PdNiSi4 (space group P4/mmm, tetragonal) / DFT-PBEsol / bulk elastic modulus: 149 GPa
Cu3Sb (space group Fm-3m) / DFT-r2SCAN / calculated E_gap: 0.00 eV
alpha-tin, uniaxial strain ∥ [110]: -1.6% / DFT-PBEsol / cell volume per atom: 34.5 Å³ per atom; vs experiment: unstrained Sn (Fd-3m): volume = 34.19 Å³/atom (diffraction)
zinc aluminate spinel (space group Fd-3m, cubic) / DFT-PBEsol (remark: without LO-TO splitting) / highest-frequency Γ mode without LO–TO splitting: 754 cm^-1; vs experiment: highest zone-centre phonon = 758 cm⁻¹ (single crystal, Raman)
CoCu2Al (space group P4/mmm) / DFT-PBEsol / average Fermi velocity: 3.573 10⁵ m/s / Voigt–Reuss–Hill shear modulus: 78.98 GPa / Young's modulus E in the Hill approximation: 206.2 GPa / VRH Poisson's ratio: 0.305
fluorite-type CoSi2 (space group Fm-3m), at 10 GPa / DFT-PBEsol / room-temperature resistivity: 7.8 uOhm cm; vs experiment: CoSi2 (Fm-3m) at ambient pressure: resistivity = 15 μΩ cm (single crystal, 298 K, high residual resistivity from defects)
Si2GeSn (space group P-4m2, tetragonal), ε_biax = -0.5% in the (001) plane / B3PW91 / calculated direct band gap: 1.390 eV
InN (space group F-43m) / PET-OMAD-S (machine-learned potential) / VRH Poisson's ratio: 0.325 / longitudinal wave speed cL in a polycrystal: 5.382 km/s / isotropic aggregate VS: 2.739 km/s / Debye temperature ΘD from the average sound velocity: 366.2 K; vs experiment: InN (wurtzite, P63mc): Debye temperature = 660 K (calorimetric, calorimetry)
B3 aluminum phosphide, ε_biax = +1.5% in the (001) plane / GFN1-xTB (tight binding) / strain energy per atom: 2.906 meV/atom / average in-plane stress (tensile positive): 1.399 GPa
B2NAs (space group P-4m2, tetragonal) / DFT-HSE06 / calculated E_gap: 0.78 eV
NbVC2 (space group P-6m2, hexagonal) / DFT-r2SCAN / cell volume per atom: 11.9 Å³ per atom
Zn2STe (space group R3m), +1.5% biaxial strain in the (0001) plane / Stillinger-Weber (force field) / strain energy per atom: 6.462 meV/atom / average in-plane stress (tensile positive): 2.725 GPa